DFT results

When tetragonal LaC2 in I4/mmm is calculated with r2SCAN, Reuss's bound at 300 K, the B$_R$ (300 K, r2SCAN) is 88.6 GPa. In experiments on it, the bulk modulus is 76.3 GPa (tetragonal CaC2-type, 300 K, synchrotron powder XRD in diamond anvil cell).